First-principles data

RuO2F (C2/c, no. 15) was studied in HSE06, where its calculated band gap equals 0.58 eV.
Within HSEsol, LiKGeF6 (P31c, no. 159) is found to have a magnetization M of 0.00 μB per atom.
marcasite-type RuTe2 (Pnnm) was studied in r2SCAN, where its magnetization M equals 0.00 μB per atom.
Within r2SCAN, In2Sc4TeO12 (P1, no. 1) is found to have a modulus of elasticity in shear of 77 GPa and an elastic modulus of 201 GPa.
RuFeBa2O6 (C2/m, no. 12) was studied in PBE+U, where its site magnetic moment (max.) equals 3.84 Bohr magnetons and its spontaneous magnetization equals 0.00 T.
ZnLaNS (Cmc21, no. 36) was studied in r2SCAN+rVV10, where its magnetization M equals 0.00 μB per atom.
FeMnO2 (I41/a, no. 88) was studied in r2SCAN+U, where its site magnetic moment (max.) equals 4.18 Bohr magnetons, its spontaneous magnetization equals 0.00 T and its E(lowest non-FM order) − E(FM) equals -53 meV per magnetic atom.
ordered BaTe0.5Se1.5 (C2, no. 5) was studied in HSE06, where its calculated smallest valence-to-conduction band separation at the same k-point equals 1.64 eV.
Within r2SCAN, Cu3BaS3 (Pm-3n, no. 223) is found to have a ρ_calc of 5.21 g/cm3, an energy relative to the most stable decomposition products of -23 meV per atom, an energy of cohesion of 4.14 eV/atom and a D(E_F) of 0.29 per eV per atom.
Sn2Cs2S5 (C2/c, no. 15) was studied in HSE06, where its calculated band gap equals 2.95 eV.
MoCaF6 (Fm-3m, no. 225) was studied in r2SCAN+U, where its atomic volume equals 18.7 Å3/atom.
NiBeO3 (R3m, no. 160) was studied in HSE06, where its calculated band gap equals 1.56 eV.
ScZr2Br2Cl5 (C2) was studied in r2SCAN+rVV10, where its ρ_calc equals 3.68 g/cm3, its energy relative to the most stable decomposition products equals 13 meV per atom and its energy of cohesion equals 4.64 eV/atom.
Within r2SCAN, ordered Ba0.5Sr0.5CeO3 (R3, no. 146) is found to have an atomic volume of 17.6 Å3/atom.
IrZn (R-3m) was studied in r2SCAN, where its magnetization M equals 0.00 μB per atom.
Within HSE06 with spin-orbit coupling, OsAsTe (P21/c, no. 14) is found to have a HSE06 direct–fundamental gap difference including SOC of 0.21 eV and a SOC-induced band gap narrowing (HSE06) of 0.14 eV.
Within r2SCAN, Mo2Ca5As4S2 (C2/m, no. 12) is found to have a ρ_calc of 3.97 g/cm3, an energy relative to the most stable decomposition products of 151 meV per atom and an energy of cohesion of 4.26 eV/atom.
Nb3CrS6 (P6322, no. 182) was studied in PBE, where its ρ_calc equals 4.92 g/cm3, its energy relative to the most stable decomposition products equals -18 meV per atom, its energy of cohesion equals 5.47 eV/atom and its D(E_F) equals 0.17 per eV per atom.
In experiments on FeBaO3 (R3m), the volume is 13.08 Å³/atom (293 K, diffraction). Within r2SCAN, FeBaO3 (P63mc, no. 186) is found to have an atomic volume of 12.9 Å3/atom.
Th2YS4 (P4/mmm, no. 123) was studied in r2SCAN, where its modulus of elasticity in shear equals 45 GPa and its elastic modulus equals 116 GPa.
Ga2Ir2Sr (I4/mmm, no. 139) was studied in r2SCAN, where its magnetization M equals 0.00 μB per atom.
Within r2SCAN+rVV10, ZnCuK2Sb2 (P-6m2, no. 187) is found to have a bulk modulus of 32 GPa.
TaHfLuO6 (Pca21, no. 29) was studied in r2SCAN, where its magnetization M equals 0.00 μB per atom.
Within r2SCAN+U, CsFeGeO4 (C2) is found to have a ρ_calc of 4.09 g/cm3.
Hg4Sc3C (Immm, no. 71) was studied in r2SCAN, where its ΔE_f equals -0.38 eV/atom.
Na3CrO4 (Pmn21) was studied in PBE, where its ρ_calc equals 2.52 g/cm3, its energy relative to the most stable decomposition products equals -36 meV per atom, its energy of cohesion equals 4.34 eV/atom and its D(E_F) equals 0.97 per eV per atom.
Within PBE, Ir4LaB4 (P42/nmc, no. 137) is found to have a magnetization M of 0.00 μB per atom.
Within PBEsol, harmonic, LiBaSF (P4/nmm) is found to have a minimum PBEsol ω_opt at Γ (< 0 if imaginary) of 81 cm-1, a highest Γ-point phonon frequency without LO-TO splitting (PBEsol) of 438 cm-1, a minimum phonon wavenumber over wave vectors that double the unit cell (DFT-PBEsol, negative when imaginary) of 42 cm-1, a most negative imaginary-mode wavenumber calculated with the PBEsol functional (0 if none) of 0 cm-1, an upper edge of the PBEsol phonon spectrum of 449 cm-1 and a mean vibrational frequency calculated with the PBEsol functional of 217 cm-1.
Within r2SCANh, Bi2O2S (Pnma, no. 62) is found to have a band gap calculated with the r2SCANh hybrid functional of 1.69 eV.
PtCoMnZr (F-43m, no. 216) was studied in r2SCAN, where its atomic volume equals 15.9 Å3/atom.
Within r2SCAN, In2NiBa7 (Imm2, no. 44) is found to have a magnetization M of 0.00 μB per atom.
Within r2SCAN+rVV10, MnCuF4 (C2/m, no. 12) is found to have a site magnetic moment (max.) of 4.06 Bohr magnetons, a spontaneous magnetization of 0.65 T and an E(lowest non-FM order) − E(FM) of 17 meV per magnetic atom.